FrI4LiMg (space group I222, #23), compare: mixture / RPBE / GGA-RPBE atomic volume: 56.86 A^3/atom / RPBE formation energy: -1.277 eV/atom
Ca4O5Tl2 (space group P-3m1, #164) / r2SCAN+rVV10 / bulk modulus B0: 63 GPa
F6KNaTh (space group P3, #143) / HSE06 / calculated smallest valence-to-conduction band separation at the same k-point: 9.00 eV
F6TlW (space group R-3m, #166) / HSE06 / magnetization M: 0.12 μB/atom
ordered MgTe0.5S0.5 (space group Cmmm, #65) / PBE / magnetization M: 0.00 μB/atom
Sc2O2S (space group P-3m1) / r2SCAN / density: 3.79 g/cm^3 / energy relative to the most stable decomposition products: 7 meV per atom
CsPaTe3 (space group Pm-3m, #221), element: Cs / r2SCAN+rVV10, harmonic / lowest zone-centre optical mode frequency calculated with r2SCAN (negative if imaginary): 41 cm⁻¹ / highest Γ-point phonon frequency without LO-TO splitting (r2SCAN): 151 cm⁻¹ / min. cell-doubling phonon freq. (r2SCAN, imaginary as negative): -4 cm⁻¹ / highest frequency in the r²SCAN phonon dispersion: 200 cm⁻¹ / r2SCAN octahedral tilt mode frequency (negative if imaginary): -4 cm⁻¹
RbAg6Sb3 (space group Cm) / PBEsol / density: 6.91 g/cm^3 / D(EF): 0.31 per eV per atom
Mn2NaP2Rb (space group P4mm, #99) / r2SCAN+rVV10 / volume: 22.5 A^3/atom
CuS (space group P63/mmc) / PBE / volume: 15.0 A^3/atom [measured: CuS (Cmcm): volume = 16.71 Å³/atom (8 K, diffraction)]
Cl6ScTi2 (space group C2, #5) / r2SCAN+U+rVV10 / max. atomic moment: 1.71 μ_B / spontaneous magnetization: 0.06 T / energy gain of the FM state over the most stable alternative spin configuration: -45.9 meV per magnetic atom
paraelectric ISSb / r2SCAN+D4 / interchain binding energy: 241 meV/Å